Calculated properties

With PBE, we obtain for Pb2SnTiO6 [P4/mmm] (remark: doubtful) a direction-averaged hole mass mh (harmonic mean) of 1.422 m_e.

Calculations on Cr2ZnO4 [I4_1/amd] with PET-OMat-S (machine-learned potential) (remark: doubtful) yield a bulk modulus B0 of 172 GPa. Experiment gives Cr2ZnO4 (spinel, Fd-3m) a bulk modulus of 183.1 GPa.

With MACE-MPA-0 (machine-learned potential), we obtain for TiZrSc4Ba2O12 [Pm] a formation enthalpy of -3.3 eV per atom.

Calculations on PbSi5N8 [F-43m] with PBE+rVV10L yield an atomic volume of 9 Å^3/atom.

With PBEsol, we obtain for Sc3GaN4 [P-6m2] a theoretical density of 4.269 g/cm^3, an average nearest-neighbor distance of 2.097 angstrom, a lattice parameter a of 3.632 angstrom, a c of 8.874 angstrom and a mean Sc-site bond distance (CN = 4) of 2.121 angstrom.

With LDA, we obtain for elpasolite LaLiCs2Cl6 a relative permittivity εr (electronic contribution, averaged over directions) of 3.058, a long-wavelength refractive index n∞ averaged over polarisation directions of 1.749 and a ne − no of 0.000.

With PBE, we obtain for cubic ZrBaO3 (+2% biaxial strain in the (111) plane) (remark: without LO-TO splitting) a highest Γ-point phonon frequency of 453 cm-1. In experiments on unstrained ZrBaO3 (cubic perovskite, Pm-3m), the highest zone-centre phonon is 516 cm⁻¹ (single crystal, infrared reflectivity with Kramers-Kronig analysis).

Calculations on ordered Sn0.5Ge0.5 [Pmma] with r2SCAN yield an atomic volume of 29 Å^3/atom.

With PBE, we obtain for TiMn6Ge6 [P6/mmm] an atomic volume of 14 Å^3/atom.

Calculations on PdPt3Si4 [Pm] (-1% uniaxial strain along [100]) with PBE yield a first-shell Si bond distance (max.) of 2.872 angstrom and a mean lateral strain ε_lat of 0.313 %.

With PBE, we obtain for a sheet of FeCoO4 (+3% biaxial strain in its plane) a net magnetic moment μ of 0.5 Bohr magnetons per atom.

Calculations on In3GaTe4 [I422] (+1% biaxial strain in the (001) plane) with r2SCAN yield a strain energy per atom of 0.804 meV atom⁻¹ and a ⟨σ∥⟩ (tension positive) of 0.424 GPa.